[G0W0 with spin-orbit coupling] Cs₂Bi₂V₂WO₁₂ (space group C2/c): calculated energy band gap = 4.8 eV
[G0W0 with the Bethe-Salpeter equation (from r2SCAN)] Mg₃TeO₆ (magnesium orthotellurate) (space group R-3): lowest direct exciton energy (G0W0+BSE) = 5.69 eV, calculated Eb of the optical-gap exciton = 0.90 eV
[Boltzmann equation in r2SCAN] pyrite-type palladium(II) fluoride, temperature: 300 (remark: without scattering by spins): lattice thermal conductivity (κxx + κyy + κzz)/3 at room temperature in r2SCAN = 10.55 W/mK, lowest principal lattice thermal conductivity at room temperature from the phonon Boltzmann equation with r2SCAN force constants = 10.55 W/mK, lattice thermal conductivity anisotropy ratio κ_max/κ_min at room temperature (BTE, r2SCAN) = 1.00
[r2SCAN] BaCa₂O₃(10-12) (space group P-3m1): ionization potential = 3.7 eV
[r2SCAN with the gap of HSE06, with independent particles] orthorhombic I titanium dioxide: extinction coefficient k of the film at 532 nm = 0.00, Re(ñ) of the film at 532 nm = 2.61
[r2SCAN] Sr₂Y₄Bi₃O₄Te (space group P4/mmm): minimum plasma energy over polarizations = 0.01 eV, median-to-maximum ratio of the plasma frequencies along the three principal axes = 1, planar-surface αs = 50 %, visible light transmittance of a film 10 nm thick = 86 %, localized surface plasmon resonance quality factor −ε1/ε2 at 633 nm = 0.00, R at 633 nm = 45 %
[r2SCAN] MgCd₂ZnSb₄ (space group Pc): ΔEf = -0.2 eV atom⁻¹
[r2SCAN] CrP (space group P-6m2): volume = 12 A^3/atom; vs lab value: CrP (Pnma): volume 12.47 Å³/atom (diffraction)